[r2SCAN+rVV10] PbHfS3 (space group R3c, #161): static permittivity = 47
[r2SCAN+rVV10] K2AuNbO4 (space group Amm2, #38): static permittivity = 50
[HSE06] Bi2ScGaO6 (space group R3): static permittivity = 29
[r2SCAN] Na11Te4F3 (space group I4mm, #107): static permittivity = 10
[r2SCAN+rVV10] Rb2ThF6 (space group P-62m, #189): static permittivity = 7
[r2SCAN+rVV10] calcium metavanadate (space group C2/m, #12): static permittivity = 12 [expt.: static permittivity 10.2 (powder, microwave dielectric measurement)]
[r2SCAN] alpha-NaFeO2-type SrHfN2: static permittivity = 108
[HSE06+D3] TeSeO4 (space group P21, #4): static permittivity = 24